DFT results

We ran PET-OMAD-S (machine-learned potential) on ZrPdGe in Pnma and found that its volume is 16.7 Å³ per atom.
We ran DFT (r2SCAN) on BaAsO3 in Fm-3m and found that its volume is 13.1 Å³ per atom.
We ran DFT (r2SCAN) on delta-AuSn in P63/mmc (-0.75% uniaxial strain along [0001]) and found that its volume is 22.9 Å³ per atom. In experiments on unstrained AuSn (P63/mmc), the volume is 22.35 Å³/atom (diffraction).
We ran DFT (PBEsol) on Ti3Mn5Co3Zn in P3m1 and found that its volume is 11.9 Å³ per atom.
When TiTa2Nb6 in P-31m is calculated with SevenNet-0 (machine-learned potential), the volume is 18.2 Å³ per atom.
When LaRu2FeO6 in R3 (biaxial ε∥ = -2.4%, (0001) plane) is calculated with SevenNet-l3i5 (machine-learned potential), the volume is 11.9 Å³ per atom.
We ran DFT (PBEsol) on Ag2HgGeSe4 in Pmn2_1 (biaxial ε∥ = +1%, (001) plane) and found that its volume is 26.1 Å³ per atom.
When TaMo7 in P4/mmm (-0.8% axial strain in the [110] direction) is calculated with DFT (r2SCAN), the volume is 15.9 Å³ per atom.
We ran DFT (PBEsol) on Ag2NiAu9 in C2/m and found that its volume is 16.4 Å³ per atom.
We ran DFT (r2SCAN) on ZrNb2Si2C5 in P3m1 (P3m1 configuration, 20% heteroatomic pairs) and found that its volume is 13.0 Å³ per atom.
We ran DFT (PBEsol) on Au2SbSe in R-3m and found that its volume is 21.2 Å³ per atom.
We ran DFT (r2SCAN) on Sr4Au3Sb in I4/mmm (biaxial ε∥ = +1%, (001) plane) and found that its volume is 29.5 Å³ per atom.